Computed values

## VOF2 [Cc, #9]
r²SCAN+U results
enthalpy of formation: -2.88 eV atom⁻¹

## Th5CoSb3 [P63/mcm]
r²SCAN+rVV10, for the best-conducting or the mean polarisation results
remark: above a zero of ε1 at 2.44 eV that is too damped to count
lowest plasmon energy for the most conductive or the average polarisation: 14.83 eV

## GaCrO3 [C2/c]
r²SCAN+U results
remark: without scattering by spins
lattice thermal conductivity along the a axis at 300 K from the Boltzmann transport equation with r2SCAN+U: 17.01 W/mK
b-axis κL at 300 K from the phonon BTE with r2SCAN+U: 15.01 W/mK
c-axis lattice thermal conductivity at 300 K from the Boltzmann transport equation with r2SCAN+U: 18.31 W/mK
phonon thermal conductivity κph in the direction where it is highest, from the Boltzmann equation with r2SCAN+U at 300 K: 18.68 W/mK
average κL at 300 K without isotope scattering (r2SCAN+U, phonon BTE): 16.53 W/mK

## Ni2FeB [Pnma, #62]
r²SCAN results
average interband ε2 from 800 to 2500 nm: 54.9
mean absorption cross section per unit volume of a small sphere in water at wavelengths from 700 to 1350 nm: 4.3 μm² per μm³
mean absorption cross section per unit volume of a small sphere in water at wavelengths from 400 to 700 nm: 15.6 μm² per μm³

## PtLaI [P-3m1, #164]
r²SCAN results
net magnetization: 0.00 μB per atom

## kaolinite (Al2Si2O9H4)
r²SCAN+D4 results
mean atomic volume: 9.6 Å³ per atom
measured: volume = 9.67 Å³/atom (2 K, diffraction)

## InZnON [Pca21, #29]
r²SCAN+rVV10 results
enthalpy of formation: -0.88 eV atom⁻¹

## Sc3GaO6 [R-3]
r²SCAN results
density ρ: 4.39 g/cm³
ΔE vs. competing phases: 11 meV per atom
cohesive energy: 6.60 eV atom⁻¹

## Ir3Se8 [R-3, #148]
r²SCAN results
hyperbolic bandwidth: 0.10 eV
chroma: 1
L*: 72
red–green coordinate a*: 0.00
b*: -1
lowest plasma energy ħω_p over all polarisations: 1.38 eV

## Al16Rh7Ti6 [Fm-3m, #225]
r²SCAN results
mean atomic volume: 15.1 Å³ per atom

## GaCo3Nb2 [P63/mmc, #194]
r²SCAN results
enthalpy of formation: -0.22 eV atom⁻¹

## Si2BP [R3m], temperature: 300, grain: 20
Boltzmann equation in r²SCAN results
remark: without scattering by electrons
r2SCAN BTE lattice thermal conductivity at 300 K, averaged over x, y and z: 70.88 W/mK
lattice thermal conductivity along the least conductive direction at 300 K (BTE, r2SCAN): 66.32 W/mK
κL,max/κL,min at 300 K (r2SCAN, BTE): 1.21
isotropically averaged lattice contribution to the thermal conductivity for a crystallite size of 20 nm at 300 K (DFT, r2SCAN): 13.8 W/mK

## langasite-type ZrGa5La3O14
r²SCAN results
highest piezoelectric coupling k² for thickness-longitudinal vibration: 0.2 %
largest d33 over all crystal orientations: 2.4 pC/N
maximum longitudinal piezoelectric stress coefficient: 0.22 C/m²
highest e31,f of a substrate-clamped film: 0.44 C/m²
largest g33 over all crystal orientations: 13.8 mV m/N
maximum energy harvesting figure of merit e31,f²/ε: 1.1 GPa

## Sn2Mo [P6222, #180]
r²SCAN+rVV10 results
shear modulus: 79 GPa
Young's modulus of elasticity: 198 GPa

## PdRb2F5 [P4/mmm, #123]
HSE06 with independent particles, at long wavelengths results
long-wavelength birefringence in the independent-particle approximation with HSE06 bands: 0.295
HSE06 independent-particle refractive index in the long-wavelength limit: 1.64

## Sn7Co3 [Im-3m, #229]
r²SCAN results
net magnetization: 0.00 μB per atom